DFT results

| compound | symmetry | system | method | result | experimental value |
|---|---|---|---|---|---|
| TaWAl2 | Pm | - | DFT (PBEsol) | unit-cell edge length a 2.775 Å; cell length b 4.490 Å; unit-cell edge length c 5.074 Å; mass density 11.09 g/cm³; average nearest-neighbor distance ⟨d$_{NN}$⟩ 2.665 Å; β angle of the conventional unit cell 97.19 degrees | - |
| akimotoite (MgSiO$_{3}$) | - | -0.75% uniaxial strain along [1-100] | r2SCAN meta-GGA | unit-cell edge length a 4.707 Å; unit-cell edge length c 13.58 Å; mass density 3.820 g/cm³; average nearest-neighbor distance ⟨d$_{NN}$⟩ 1.806 Å; minimum distance from Mg to its nearest neighbors 1.987 Å; distance from Mg to its farthest first-shell neighbor 2.175 Å | unstrained MgSiO3 (ilmenite structure, R-3): density = 3.795 g/cm³ (298 K); unstrained MgSiO3 (ilmenite, R-3): a = 4.722, c = 13.56 Å (hexagonal setting, powder X-ray diffraction) |
| Sn3Si5 | Cm | - | r2SCAN meta-GGA | unit-cell edge length a 13.75 Å; cell length b 4.141 Å; unit-cell edge length c 7.179 Å; mass density 4.091 g/cm³; average nearest-neighbor distance ⟨d$_{NN}$⟩ 2.448 Å; β angle of the conventional unit cell 99.57 degrees | - |
| SiO$_{2}$ | C2 | -1.5% uniaxial strain along [100] | r2SCAN meta-GGA | unit-cell edge length a 7.488 Å; cell length b 12.03 Å; unit-cell edge length c 4.915 Å; mass density 1.964 g/cm³; average nearest-neighbor distance ⟨d$_{NN}$⟩ 1.611 Å; minimum distance from O to its nearest neighbors 1.600 Å | unstrained SiO2 (low-tridymite): density = 2.26 g/cm³ (298 K) |